Simulation summary

When F6InNi (space group R-3, no. 148) is calculated with HSE (remark: doubtful: the cells may be in different spin or electronic states, so their differences needn't come from the stated change), the computed energy gap is 1.95 eV.

When the (11-20) surface plane of Al3Pd4Ti (space group R-3m, no. 166) (10.9 Å film) is calculated with HSE, the computed energy gap is 0.00 eV.

We ran r²SCAN+SOC on the (110) surface plane of MgNbPt2 (space group P4/mmm, no. 123) (8.1 Å film) and found that its computed energy gap is 0.00 eV.

We ran HSE on the (11-20) surface of Mg7Pd2Ag (space group P3m1) (9.2 Å film) and found that its computed energy gap is 0.00 eV.

Experimentally, Cr2Se4Zn (Fd-3m) has a band gap of 1.28 eV (cubic normal spinel, single crystal, 300 K, optical). When spinel Cr2Se4Zn is calculated with HSE, the computed energy gap is 1.07 eV.

We ran HISS+SOC on the (100) surface plane of Pb3S4SeSn2 (space group I4mm, no. 107) (8.3 Å film) (remark: doubtful: the cells may differ in a second way, such as a distortion that only some of them made, so their differences needn't come from the stated change) and found that its computed energy gap is 1.27 eV.

When the (11-20) surface plane of Au2InSn (space group R3m, no. 160) (5.9 Å film) is calculated with HSE, the computed energy gap is 0.00 eV.

We ran GGA-PBEsol on the (110) surface plane of AlMoTiW (space group F-43m, no. 216) (6.6 Å film) and found that its computed energy gap is 0.00 eV.

Measurements on AlCTa2 (211 MAX phase, P63/mmc) find a band gap of 0 eV (a metal, no gap). When AlCTa2 (space group Cmcm, no. 63) is calculated with HSE12s, the computed energy gap is 0.00 eV.

When bulk AlAu4 (P213) is measured, the band gap is 0 eV (a metal, no gap). When the (110) surface plane of AlAu4 (space group I4/m, no. 87) (10.2 Å film) is calculated with HSE, the computed energy gap is 0.00 eV.

We ran HSE12s on a (110) thin film of AuBiPd2 (about 9 Å thick, with Ag for the outermost Au) and found that its computed energy gap is 0.00 eV.

When ScHfIrCo (space group F-43m) is calculated with r²SCAN+SOC, the computed energy gap is 0.00 eV.

When the (11-20) surface plane of CaI6KSb (space group P312, no. 149) (15.7 Å film) is calculated with r²SCAN, the computed energy gap is 2.34 eV.

We ran HSE on the (100) surface plane of AgAuBr4Cl2Cs2 (space group I4/mmm, no. 139) (3.8 Å film) and found that its computed energy gap is 2.22 eV.

We ran HISS on the (010) surface plane of C2CeCo (space group Cc, no. 9) (13.0 Å film) and found that its computed energy gap is 0.00 eV.

When Ti2WRu (space group P4/mmm) is calculated with HSE, the computed energy gap is 0.00 eV.

As measured, BiNbO4 (phase not stated) has a band gap of 3.5 eV. We ran HSE on BiNbO4 (space group I4_1/a, no. 88) and found that its computed energy gap is 4.12 eV.

When AsBa2SbZn (space group P2_1/m, no. 11) is calculated with N12, the computed energy gap is 0.41 eV.

We ran HSE12s+SOC on the (110) surface of MgPt2Al (space group P4/mmm) (8.2 Å film) and found that its computed energy gap is 0.00 eV.

When AgLa3Mg2 (space group P4/mmm, no. 123) is calculated with HSE, the computed energy gap is 0.00 eV.

When ordered Sn0.1Ge0.1Si0.8 (space group Cm, no. 8) is calculated with HSE, the computed energy gap is 0.78 eV.

When Cs2BaI4 (space group C2/m) is calculated with HSE12, the computed energy gap is 4.70 eV.

When ordered PbS0.75Se0.25 (space group Pmmn, no. 59) is calculated with HSE, the computed energy gap is 0.85 eV.

Experimentally, bulk O6Sr2TaY (P21/c) has an optical gap of 4.7 eV (at room temperature, from the onset of optical absorption). When the (010) surface plane of O6Sr2TaY (space group P2_1/c, no. 14) (8.8 Å film) is calculated with HISS+SOC, the computed energy gap is 5.51 eV.